| formula | symmetry | case | observed | method | remark | ionization potential [eV] |
|---|---|---|---|---|---|---|
| (1 1 0) zinc-blende gallium nitride surface | - | 6.4 Å thick film | GaN (P63mc): ionisation energy 7.5 eV (p-type; sum of electron affinity and band gap) | DFT (LDA) | - | 6.03 |
| GaAlO3 (gallium aluminum oxide) | R3m, no. 160 | 2D form, number of layers: 1 | - | DFT (LDA) | doubtful | 6.44 |
| In3AlGa2S3Se3 | - | 2D form | - | HSE06@PBE | doubtful | 6.14 |
| (11-20) MgPbSSe surface | R3m, no. 160 | 6.1 Å thick film | - | DFT-PBEsol | - | 4.52 |
| InBr (indium(I) bromide) | Cmcm, no. 63 | (0 1 0) facet, 12.1 Å thick film | - | DFT-PBEsol | - | 4.28 |
| BN (boron nitride) | Fmm2, no. 42 | 2D form, 2-layer-thick film | - | rev-vdW-DF2 | - | 5.92 |
| brucite-type H2ZnO2 | - | 2D form, number of layers: 1 | - | PBE+D3(BJ) | - | 3.94 |
| (11-20) In3NAs2 surface | P3m1, no. 156 | 4.0 Å thick film | - | DFT-PBEsol | - | 5.29 |
| In3GaAlSb5 (indium gallium aluminum antimonide) | R3m, no. 160 | (11-20) facet, 6.8 Å thick film | - | DFT-r2SCAN | - | 4.89 |
| PbSnO2 | Pmm2 | sheet, 2 layers | - | DFT (LDA) | doubtful | 4.45 |
| (1 1 0) cubic cadmium telluride surface | F-43m, no. 216 | 13.9 Å thick film | ionisation energy 5.8 eV ((110) face) | revPBE | - | 5.12 |
| (11-20) B2NP surface | P3m1, no. 156 | 5.8 Å thick film | - | DFT-HSE06 | - | 5.72 |
| tetragonal chalcocite (copper(I) sulfide) | - | (0 0 1) facet, 5.2 Å thick film | - | PBEsol+D3(BJ) | - | 4.67 |
| MoTe2 (molybdenum ditelluride) | - | 2D form | - | DFT-HSE06 | doubtful: the step to a band edge, which was taken from another method's bands, may not hold here | 5.21 |
| Ga2AsBi | R3m | (11-20) surface, 8.5 Å film | - | vdW-DF-cx | - | 4.32 |
| Mg2ZnO3 (magnesium zinc oxide) | Immm, no. 71 | (0 0 1) facet, 4.5 Å thick film | - | DFT-PBEsol | - | 3.96 |
| (11-20) In5Sb4Bi surface | R3m, no. 160 | 9.3 Å thick film | - | DFT-PBEsol | - | 4.48 |
| Ge5Si | P3m1 | (11-20) surface, 4.0 Å film, hydrogen-capped | - | HSE06@PBE | - | 5.37 |
| InGaBi2 | P3m1 | (11-20) surface, 7.0 Å film | - | PBE+D3 | - | 4.48 |
| (0 1 0) Sn2STe surface | Cm, no. 8 | 4.3 Å thick film | - | DFT-HSE06 | - | 5.10 |
| 3R-molybdenum disulphide | R3m, no. 160 | 2D form, 2-layer-thick film | MoS2 (2H monolayer, P63/mmc): ionisation energy 6.02 eV (monolayer, UPS) | PBE+D3(BJ) | doubtful | 5.33 |
| HfS2 | P63/mmc | sheet, 4 layers | - | DFT-HSE06 | - | 6.94 |
| (1 0 0) HgGeSe2 surface | Pmn2_1, no. 31 | 3.9 Å thick film | - | DFT-HSE06 | - | 6.01 |
| (11-20) wurtzite gallium arsenide surface | P6_3mc, no. 186 | 8.0 Å thick film | GaAs (F-43m): ionisation energy 5.5 eV (sum of gap and electron affinity) | DFT-r2SCAN | - | 5.47 |